SnSr2 (No. 62), temperature: 900, bands: hse06, doping: 20 | Boltzmann transport with scattering in proportion to the density of states (r2SCAN's bands fitted to HSE06's, with spin-orbit coupling) | Seebeck coefficient with 10²⁰ electrons per cm³ at 900 K, with scattering in proportion to the density of states -82 μV/K | Seebeck coefficient with 10²⁰ holes per cm³ at 900 K, with scattering in proportion to the density of states 140 μV/K
La3Se4 (No. 220) | DFT-r2SCAN | formation energy -2.30 eV/atom; vs experimental value: formation enthalpy = -1340 kJ/mol, or -1.984 eV/atom (298 K)
BaMg2O3 (No. 71) | DFT-r2SCAN | lowest optical vibration at Γ 110 cm⁻¹ | highest vibration at Γ, without the longitudinal shift 526 cm⁻¹
Mg4VO5 (I4/m), temperature: 300, grain: 50, mass of: V, mass: 24.3 | Boltzmann equation in r2SCAN+U, with V's mass set to 24.3 (remark: without scattering by spins) | lattice thermal conductivity along b at 300 K by the Boltzmann equation in r2SCAN+U, with one element's mass changed 39.18 W/(m K) | lattice thermal conductivity along c at 300 K by the Boltzmann equation in r2SCAN+U, with one element's mass changed 37.88 W/(m K) | mean lattice thermal conductivity in grains of 50 nm at 300 K by the Boltzmann equation in r2SCAN+U, with one element's mass changed 18.09 W/(m K)